Computed values

formula; space group; system; functional; remark; result; lab value
YSc2InN4; Cm, no. 8; +1.5% uniaxial strain along [100]; GGA-PBEsol; -; atomic volume 12.4 Å³ per atom; -
In2PSb; P3m1; -; GGA-PBE; -; atomic volume 31.3 Å³ per atom; -
NaBr; Pm-3m; on the lattice of NaCl; r²SCAN; -; reciprocal of the direction-averaged inverse hole effective mass 0.783 m_0; -
ordered Sn0.75Si0.25O2; R-3, no. 148; +3% uniaxial strain along [11-20]; PBE0; -; calculated Eg 3.48 eV; -
LiCu3Al4O8; C2, no. 5; -1.5% biaxial strain in the (010) plane; GGA-PBEsol; -; "E(ε) − E(0) 3.350 meV atom⁻¹; mean in-plane normal stress in the tension-positive convention -2.961 GPa"; -
RuNi2Cd; Fm-3m; -; SevenNet-l3i5 (machine-learned potential); without LO-TO splitting; highest Γ-point phonon frequency 196 cm-1; -
RbLaOSe; Pmm2, no. 25; -; GGA-PBEsol; -; Debye temperature from elastic constants 170.6 K; -
Co2MoAl; Fm-3m, no. 225; -; PET-OMat-S (machine-learned potential); without LO-TO splitting; highest Γ-point phonon frequency 308 cm-1; -
Li3SeS2; P4/mmm, no. 123; -; MACE-MPA-0 (machine-learned potential); -; atomic volume 15.7 Å³ per atom; -
FeB-type ZrGe; -; -; PET-MAD-S 1.6 (machine-learned potential); -; enthalpy of formation -0.88 eV atom⁻¹; -
LuYIn2O6; Imm2, no. 44; -; LDA; doubtful: it includes the strain energy of another functional's geometry; enthalpy of formation -2.81 eV atom⁻¹; -
CuInW2O8; C2/c, no. 15; +1% biaxial strain in the (001) plane; PET-OMAD-S (machine-learned potential); -; atomic volume 11.7 Å³ per atom; unstrained CuInW2O8 (C2/c): volume = 11.68 Å³/atom (diffraction)
Ga2AlBN4; Cm, no. 8; -; rVV10; -; "minimum first-shell distance around N 1.441 Å; longest N bond length in the first coordination shell 1.822 Å"; -
Pb3SnRu2O9; P4/mmm, no. 123; +1% biaxial strain in the (100) plane; GGA-PBEsol; -; net spin moment 0.25 Bohr magnetons per atom; -
In2Al2As3Sb; Pm, no. 6; -; GGA-PBEsol; -; "GH 30.15 GPa; Young's modulus E in the Hill approximation 77.25 GPa; ν (Hill average) 0.281; Vickers hardness HV from an empirical formula 4.552 GPa; longitudinal sound velocity vl (polycrystalline) 4.512 km s⁻¹"; -
ordered PbS0.25Se0.75; Pm, no. 6; at 6 GPa; rev-vdW-DF2; -; reciprocal of the direction-averaged inverse hole effective mass 0.150 m_0; -
beta-CsCl; -; -0.5% uniaxial strain along [111]; GW (G0W0 from PBE); -; calculated minimum direct energy gap 7.655 eV; unstrained CsCl (Pm-3m): band gap = 8.3 eV
La3Os4Fe4B6; Fmm2; -; SevenNet-0 (machine-learned potential); -; "GH 56.92 GPa; Young's modulus E in the Hill approximation 156.0 GPa; ν (Hill average) 0.370; longitudinal sound velocity vl (polycrystalline) 5.068 km s⁻¹; isotropic aggregate VS 2.301 km s⁻¹; Debye temperature from elastic constants 325.9 K"; -
TaAg3; Pm-3m, no. 221; +3% uniaxial strain along [111]; rev-vdW-DF2; -; calculated Eg 0.00 eV; -
HfNF; F-43m, no. 216; -; rSCAN; -; enthalpy of formation -2.73 eV atom⁻¹; -
Ge3Si; P-4m2; -; GGA-PBEsol; -; B0 75 GPa; -
HfSiC2; R3m; -; GGA-PBE; -; atomic volume 13.3 Å³ per atom; -
In2CeAs2; P-3m1, no. 164; -; GGA-PBE; -; "crystal density 6.419 g/cc; mean nearest-neighbour distance 2.871 Å; unit-cell edge length a 4.893 Å; average distance from the In site to its 7 nearest neighbors 3.145 Å"; -
Si2GeO6; C2; -; WC; -; me* 0.55 m_0; -